MACE-MPA-0 (machine-learned potential) run on Mg2NbZn3 (P4/mmm) (remark: doubtful: it relaxed to a cell whose proportions differ from the given one's by over 8%) finished: formation energy from the elements = -0.05 eV per atom
rVV10 run on HfWS2Te2 (P-6m2) finished: lowest zone-center optical phonon frequency (negative if imaginary) = 21.33 cm⁻¹
PBEsol run on LiSb3O4Cl2 (Amm2) finished: lowest zone-center optical phonon frequency (negative if imaginary) = 84.28 cm⁻¹, direction-averaged optical dielectric constant = 5.817, zero-frequency electronic refractive index (directional average) = 2.412
PBEsol run on gamma-Mg2SiO4, +3% uniaxial strain along [111] finished: computed energy band gap = 4.61 eV; vs observed: unstrained Mg2SiO4 (forsterite, Pnma): band gap 8.7 eV (300 K, normal-incidence specular reflectance)
HSE06+D3 run on H (Pa-3) (remark: without LO-TO splitting) finished: ω_max(Γ) = 4347 cm⁻¹; vs observed: H2 (P63/mmc): highest zone-centre phonon 4150 cm⁻¹ (coherent Raman spectroscopy of the Q1(0) vibron)
PBEsol run on TaMo4 (I4/m), +2.4% biaxial strain in the (001) plane finished: cell volume per atom = 16.2 Å³ per atom
PBEsol run on Cu2Al2Te3S (C2), on the lattice of Cu2Ga2Te3S finished: average distance from each atom to its closest neighbor = 2.389 Å, average distance from the Al site to its 4 nearest neighbors = 2.547 Å
HSE06 run on NiPt3 (Pm-3m), on the lattice of TaPt3 finished: total magnetic moment per atom = 0.70 μB per atom
PBEsol run on Pb2Nb2O7 (Cmc2_1) (remark: without LO-TO splitting) finished: ω_max(Γ) = 836 cm⁻¹
PBEsol+DMFT run on TiTaSb (I4/mmm) finished: max. long-lived d moment (PM state) = 0.228 Bohr magnetons, maximum instantaneous local moment of a d shell = 1.690 Bohr magnetons, quasi-particle mass in units of the bare band mass = 1.224
SCAN+rVV10 run on L12 VPd3, +2.4% biaxial strain in the (111) plane (remark: not the ground state) finished: total magnetic moment per atom = 0.33 μB per atom
r2SCAN run on K2TlCl3 (Immm), +0.5% biaxial strain in the (100) plane finished: E(ε) − E(0) = 0.165 meV atom⁻¹, mean in-plane stress (negative in compression) = 0.165 GPa
PBEsol run on Sr2SbCl (R-3m) finished: lowest zone-center optical phonon frequency (negative if imaginary) = 71.34 cm⁻¹
evGW0@r2SCAN run on wurtzite ZnTe (P63mc) finished: computed energy band gap = 2.62 eV; vs observed: ZnTe (P63mc): band gap 2.3 eV (nanostructure, micro-photoluminescence of single nanowires at room temperature)
r2SCAN run on CsNaS (R-3m) finished: computed minimum direct energy gap = 2.575 eV
PET-MAD-S 1.6 (machine-learned potential) run on TiTaMoAl (Pmmm) finished: cell volume per atom = 16.2 Å³ per atom